PET-OMat-S (machine-learned potential) run on In2BiSbTe4 (C2/m) (remark: without LO-TO splitting) finished: maximum zone-center phonon frequency (no LO-TO splitting) = 113 cm-1
DFT-PBE run on PbTe (P63/mmc), (0001) biaxial strain, ε = -1.5% (remark: without LO-TO splitting) finished: maximum zone-center phonon frequency (no LO-TO splitting) = 105 cm-1 [experiment: unstrained PbTe (rock salt, Fm-3m): highest zone-centre phonon = 18 cm⁻¹ (5 K, optical spectroscopy)]
HSE06@PBE run on SnGeTe2 (R-3m), +1% uniaxial strain along [11-20] finished: theoretical minimum direct energy gap = 0.393 eV
DFT-PBEsol run on Mg2YTaO6 (P4/mmm) (remark: without LO-TO splitting) finished: maximum zone-center phonon frequency (no LO-TO splitting) = 852 cm-1
PET-MAD-S 1.6+D3(BJ) (machine-learned potential) run on Bi3SbTe6 (R3m) finished: average volume per atom = 34 A^3/atom
DFT (r2SCAN) run on Rh5B4 (P63/mmc), under 15 GPa finished: ΔV/V0 = -4.855 %
MACE-MPA-0+D3(BJ) (machine-learned potential) run on Sn2SSe3 (P-3m1) finished: average volume per atom = 25 A^3/atom
DFT-PBE run on CdInAlSe4, two-dimensional (2D) nanosheet, with the lattice vectors of CdInAlS4 (remark: doubtful) finished: electron affinity (EA) = 4.0 eV
DFT-PBEsol run on Al4P3Sb (Cm) finished: average distance from the Al site to its 4 nearest neighbors = 2.444 Å
HSE06@PBE run on Cs3AuS (P63/mmc) finished: theoretical bandgap = 2.7 eV
HSEsol run on ε-FeSi (P213), -2% uniaxial strain along [001] (remark: doubtful: the step to a band edge, which was taken from another method's bands, may not hold here) finished: theoretical bandgap = 1.3 eV [experiment: unstrained FeSi (B20, P213): band gap = 0.06 eV (approximate value)]
DFT-PBEsol run on PtGe3Se2Te2 (C2/m) finished: average volume per atom = 22 A^3/atom
PBEsol+D3(BJ) run on CaCO3 (Pnma) (remark: doubtful: it includes the strain energy of another functional's geometry) finished: enthalpy of formation = -2.4 eV atom⁻¹ [experiment: formation enthalpy = -1207 kJ/mol (orthorhombic)]
DFT-PBE run on Ga4Al2P5As (Cm), (001) biaxial strain, ε = -2% finished: theoretical minimum direct energy gap = 1.367 eV
DFT-PBEsol run on BaSrZr2O6 (Fm-3m) finished: enthalpy of formation = -3.4 eV atom⁻¹
PET-OMAD-S (machine-learned potential) run on TaTi7Si8 (Pmmm) finished: average volume per atom = 14 A^3/atom
WC run on W2Se3Te, two-dimensional (2D) nanosheet finished: theoretical bandgap = 1.4 eV
DFT (r2SCAN) run on spinel CuRh2Se4, under 20 GPa finished: DOS within ~0.4 eV of EF = 0.390 states/eV per atom
DFT (LDA) run on wurtzite ZnO (P63mc) (remark: doubtful) finished: average ε∞ = 5.280 [experiment: electronic permittivity = 3.72]
DFT-PBE run on NbV2Si6 (C2/m) finished: average volume per atom = 14 A^3/atom
DFT (r2SCAN) run on Pt2SnSi (Pmn21), (001) biaxial strain, ε = -2% finished: DOS within ~0.2 eV of EF = 0.253 states/eV per atom, mean biaxial stress (tension positive) = -5.148 GPa
DFT (LDA) run on LaBiAl2O6 (R32) finished: average volume per atom = 11 A^3/atom
PBE+D4 run on CdZnSe2 (P-4m2) finished: theoretical minimum direct energy gap = 0.779 eV [experiment: CdZnSe2 (alloy, F-43m): band gap = 2.1 eV (experimental value quoted from Adachi's 2009 compilation)]
optB88-vdW run on SiSn (P63mc), (0001) biaxial strain, ε = -0.5% (remark: without LO-TO splitting) finished: maximum zone-center phonon frequency (no LO-TO splitting) = 344 cm-1
MACE-MPA-0 (machine-learned potential) run on orthorhombic LaScO3 (Pnma) finished: structural energy difference relative to the P3m1 form = -201.4 meV per atom
DFT (r2SCAN) run on TiMn2 (P63/mmc) (remark: doubtful: it includes the strain energy of another functional's geometry) finished: enthalpy of formation = 0.0 eV atom⁻¹ [experiment: formation enthalpy = -87 kJ/mol (give or take 0.023, at 298 K, by drop calorimetry)]
DFT-PBE run on Ca8Rh2Co3 (Pm-3m) finished: magnetic moment per atom = 0.0 μB/atom
DFT-PBE run on TiPdGe (P-62m), -1% biaxial strain in the (0001) plane finished: a-axis lattice constant = 6.583 Å, cell length c = 3.775 Å, crystal density = 7.980 g cm⁻³, average distance from each atom to its closest neighbor = 2.569 Å, shortest Pd–neighbor distance in the first coordination shell = 2.481 Å, maximum distance from Pd to its first-shell neighbors = 2.538 Å [experiment: unstrained TiPdGe (P-62m): a = 6.603, c = 3.7 Å (293 K, diffraction)]
DFT (LDA) run on SnSiGeO6 (P1), +2.4% biaxial strain in the (010) plane (remark: doubtful) finished: directionally averaged hole effective mass (harmonic mean) = 4.284 m₀
DFT-PBE run on InGaNAs (Pmm2) (remark: without LO-TO splitting) finished: maximum zone-center phonon frequency (no LO-TO splitting) = 427 cm-1
MACE-MPA-0 (machine-learned potential) run on InNaO (P4/mmm) finished: average volume per atom = 17 A^3/atom
revPBE run on rock-salt ScSb (Fm-3m), +2% uniaxial strain along [001] finished: DOS within ~0.2 eV of EF = 0.179 states/eV per atom, Fermi-surface average of vF = 6.296 10⁵ m/s, strain energy = 3.844 meV per atom, σ (uniaxial, tension positive) = 2.440 GPa